[r2SCAN] intermetallic VPt2 (space group Cmcm): heat of formation = -0.57 eV/atom; vs experiment: VPt2 (Immm): formation enthalpy -111.6 kJ/mol (direct synthesis calorimetry at 1473 K)
[r²SCAN+rVV10] RaSe2F10 (space group C2/c): heat of formation = -2.41 eV/atom
[r2SCAN] intermetallic LaY3 (space group P63/mmc): heat of formation = 0.03 eV/atom
[r2SCAN] Li2TaSbO6 (space group R3): heat of formation = -2.39 eV/atom
[r2SCAN] intermetallic La5Zn3 (space group I4/mcm): heat of formation = -0.20 eV/atom
[r2SCAN] intermetallic YIn2 (space group I41/amd): heat of formation = -0.56 eV/atom
[r²SCAN+rVV10] rubidium silver tin chloride Rb3Ag2SnCl9 (space group P-3m1): heat of formation = -1.54 eV/atom
[r2SCAN] AgAu5Al4 (space group Immm): heat of formation = -0.24 eV/atom